Computed values

1. trilithium niobate [I4̄2m, #121]: r²SCAN cell volume per atom 11.3 Å3/atom [expt.: Li3NbO4 (C2/m): volume = 9.39 Å³/atom (20 K, diffraction)]
2. alpha-stannous oxide [P4/nmm, #129], -2.4% uniaxial strain along [110]: rVV10 cell volume per atom 18.5 Å3/atom [expt.: unstrained SnO (P4/nmm): volume = 17.46 Å³/atom (diffraction)]
3. Sb₂InSn [P4/mmm, #123]: HISS cell volume per atom 28.0 Å3/atom
4. AgCo5Al6 [Cmmm]: SevenNet-l3i5 (machine-learned potential) cell volume per atom 12.4 Å3/atom
5. FeIn [P6/mmm], spins parallel: r²SCAN cell volume per atom 18.6 Å3/atom
6. CClN [I4mm]: vdW-DF3-opt1 cell volume per atom 21.9 Å3/atom [expt.: CClN (Pmmn): volume = 21.63 Å³/atom (diffraction)]
7. Ti5S4Se6 [C2/m], C2/m order with 53% unlike pairs: r2SCAN+D3(BJ) cell volume per atom 20.7 Å3/atom
8. TaMoW₂ [Fm3̄m, #225]: PET-MAD-S 1.6 (machine-learned potential) cell volume per atom 16.3 Å3/atom
9. Ca₂PbCl₆ [P3̄1m, #162], -1.5% biaxial strain in the (0001) plane: rev-vdW-DF2 cell volume per atom 28.5 Å3/atom
10. bismuth oxysulphide [Pnnm, #58], +1.5% biaxial strain in the (100) plane: PET-OMat-S (machine-learned potential) cell volume per atom 18.7 Å3/atom
11. CuAl2-type AgIn₂, -1.5% uniaxial strain along [001]: HISS cell volume per atom 22.3 Å3/atom [expt.: unstrained AgIn2 (I4/mcm): volume = 22.17 Å³/atom (diffraction)]
12. ScPb₂TaO₆ [I4/m, #87], at 6 GPa: r²SCAN cell volume per atom 13.0 Å3/atom
13. CH₅NO₂ [Pc, #7], at 1 GPa: rVV10 cell volume per atom 8.3 Å3/atom
14. PbGe₃Te₄ [Pm3̄m, #221]: GGA-PBEsol cell volume per atom 27.8 Å3/atom
15. V2Co3Ni3 [Pmmm]: r²SCAN (remark: doubtful) cell volume per atom 10.9 Å3/atom
16. K₂MnGeF₆ [R3̄, #148]: r²SCAN cell volume per atom 15.5 Å3/atom
17. In2Pb [Fm-3m]: r²SCAN cell volume per atom 32.7 Å3/atom
18. CrIr₂Zn [P4/mmm, #123]: GGA-PBEsol cell volume per atom 13.2 Å3/atom
19. Sn₄Si₉C [Cm, #8], +1.6% uniaxial strain along [001]: HISS+SOC cell volume per atom 21.5 Å3/atom
20. MnFe₇ [Fm3̄m, #225]: r2SCAN+rVV10 cell volume per atom 12.3 Å3/atom
21. Ir₈Ni [I4/mmm, #139], at 15 GPa: r²SCAN cell volume per atom 13.4 Å3/atom
22. TiPtTe₄ [P2/m, #10]: LDA cell volume per atom 25.5 Å3/atom
23. Sn3F8 [P21/c]: r2SCAN+rVV10 cell volume per atom 15.0 Å3/atom
24. Zr₄W [I4/m, #87]: GGA-PBEsol cell volume per atom 20.7 Å3/atom
25. magnesium molybdate [C2/c, #15]: rVV10 cell volume per atom 12.1 Å3/atom [expt.: MgMoO4 (C2/m): volume = 13.23 Å³/atom (293 K, diffraction)]
26. Hf₄N₃ [C2/m, #12]: GGA-PBEsol cell volume per atom 13.0 Å3/atom
27. Sr₃AsClBr₂ [P4/mmm, #123]: r²SCAN cell volume per atom 34.1 Å3/atom
28. ScTaCoSi2 [C2/m], at 8 GPa: SevenNet-l3i5 (machine-learned potential) cell volume per atom 14.3 Å3/atom
29. LaIrPb₂ [Cmcm, #63]: HSE cell volume per atom 26.8 Å3/atom
30. FePtNi₁₄ [Amm2, #38], -0.75% biaxial strain in the (100) plane: EAM (force field) cell volume per atom 11.0 Å3/atom
31. Fe9Al2Pt [P-3m1]: HSE cell volume per atom 13.1 Å3/atom
32. LaCuAuGe₂ [I4̄m2, #119]: GGA-PBEsol cell volume per atom 19.0 Å3/atom